[hybrid DFT (HSE06)] Hf₄O₂AsTe (No. 187): volume = 16.4 Å³/atom
[DFT (r2SCAN)] PtIrCu2 (Fm-3m), on the lattice of PtAgCu2: net magnetic moment = 0.34 μB/atom
[MACE-MPA-0 (machine-learned potential)] silver arsenide (Ag₃As₁₁) (No. 8), +2% (001) biaxial strain (remark: doubtful: a label or description may not fit the structure that was computed): mean in-plane stress, positive in tension = 1.046 GPa
[PET-OMAD-S (machine-learned potential)] WAgGa2 (P4/mmm) (remark: doubtful: the cell is unstable against strain in DFT): elastic constant C11 = 225.6 GPa, elastic constant C12 = 74.77 GPa, elastic constant C13 = 129.5 GPa, elastic constant C33 = 257.5 GPa, elastic constant C44 = 70.41 GPa
[PET-OMAD-S+D3(BJ) (machine-learned potential)] ScAl2N3 (Cmc21): volume = 11.2 Å³/atom
[MACE-MPA-0 (machine-learned potential)] Ta-Ru-Al-Zn compound Ta₂Ru₆AlZn₃ (No. 107): volume = 14.6 Å³/atom
[rVV10] β-gallium monotelluride, +2.4% axial strain along [1-100] at fixed cross-section (remark: without LO-TO splitting): highest zone-center phonon frequency = 260 cm-1; vs measured: GaTe (P63/mmc): highest zone-centre phonon = 287 cm⁻¹ (by Raman spectroscopy, on a film)
[hybrid DFT (HSE06)] La-Ag compound LaAg₅ (No. 216) (remark: without LO-TO splitting): highest zone-center phonon frequency = 217 cm-1
[DFT (r2SCAN)] Nb-Cu-Zn compound NbCuZn (No. 187) (remark: without LO-TO splitting): highest zone-center phonon frequency = 252 cm-1
[optPBE-vdW] MnSi₂ (manganese disilicide) (No. 181): density of states within about 0.2 eV of the Fermi level = 0.384 states/eV per atom, spin polarisation near the Fermi level = 92.89 %, shear modulus (Hill average) = 94.62 GPa, Young's modulus (Hill average) = 241.1 GPa, elastic constant C11 = 327.2 GPa, elastic constant C12 = 73.70 GPa
[DFT (PBEsol)] Sr-Zn-In compound Sr₂ZnIn₃ (No. 8): phonon-limited resistivity at 300 K = 34.3 μΩ cm
[r2SCAN+D3(BJ)] YBiOS₂ (No. 46): mean electronic relative permittivity = 8.311, long-wavelength refractive index (mean over directions) = 2.883
[DFT (PBEsol)] copper aluminum gallium sulfide (Cu₄AlGaS₆) (No. 8), +1.2% (001) biaxial strain: lowest optical phonon at the zone centre (negative if imaginary) = 69.16 cm⁻¹
[non-SCC DFTB (tight binding)] BN (F-43m), +1% uniaxial strain along [001]: volume = 6.4 Å³/atom; vs measured: unstrained BN (F-43m): volume = 5.91 Å³/atom (diffraction)
[hybrid DFT (HSE06)] K3O4F (I4/mmm): volume = 17.7 Å³/atom
[hybrid DFT (HSE06)] La₂Rh₄NiPdB₂ (No. 139): volume = 15.1 Å³/atom
[r2SCAN+D4] magnesium mercury zinc selenide (MgHgZnSe₃) (No. 156), -3% (11-20) biaxial strain: energy relative to the unstrained cell = 12.11 meV/atom, mean in-plane stress, positive in tension = -2.445 GPa
[DFT (PBEsol)] AgAu2TeSe3I (Cm) (remark: without LO-TO splitting): highest zone-center phonon frequency = 213 cm-1
[Stillinger-Weber (force field)] Zn₅S₃SeTe (No. 160), +1.5% (10-10) biaxial strain: volume = 22.7 Å³/atom
[r2SCAN+rVV10] CaGeI4 (C2/m): mean electron effective mass = 0.38 m_e
[DFT (r2SCAN)] indium gallium telluride (In₂GaTe₃) (No. 164), +2% (0001) biaxial strain: theoretical band gap = 0.00 eV
[DFT (r2SCAN)] NaCu3O2 (P2) (remark: doubtful): hole mass (harmonic mean over directions) = 1.017 m_e
[PET-OMat-S (machine-learned potential)] Ti6Mn3TlCd2 (Cmmm): volume = 16.3 Å³/atom
[HISS] RbLiTeF₆ (No. 149): lowest optical phonon at the zone centre (negative if imaginary) = -182.1 cm⁻¹
[PET-OMat-S (machine-learned potential)] hexagonal-diamond germanium (No. 194): volume = 24.0 Å³/atom; vs measured: Ge (Fd-3m): volume = 22.64 Å³/atom (298 K, diffraction)
[r2SCAN+D3(BJ)] Cd3HgSeTe3 (R3m): volume = 33.1 Å³/atom
[DFT (LDA)] Ti2PtSi2 (P4/mbm): density of states within about 0.2 eV of the Fermi level = 0.627 states/eV per atom
[DFT (r2SCAN)] In5GaP4Sb2 (C222): hole mass (harmonic mean over directions) = 0.096 m_e
[r2SCAN+D4] CsRbCa2AsSb (P4mm): volume = 38.9 Å³/atom
[DFT (r2SCAN)] Ir₆SiGe (No. 121): density = 18.60 g/cm³, mean distance to the nearest neighbour = 2.479 Å, lattice constant a = 5.264 Å, lattice constant c = 8.080 Å, mean distance from Si to its 8 nearest neighbours = 2.526 Å, mean distance from Ge to its 8 nearest neighbours = 2.553 Å
[DFT (PBEsol)] cubic perovskite potassium tantalum oxide, [001], [110] shear strain component = +1.2% (remark: doubtful: two programs disagree under PBEsol): lowest optical phonon at the zone centre (negative if imaginary) = 50.73 cm⁻¹
[DFT (r2SCAN)] Co₂Si (dicobalt silicide) (No. 189) (remark: without LO-TO splitting): highest zone-center phonon frequency = 525 cm-1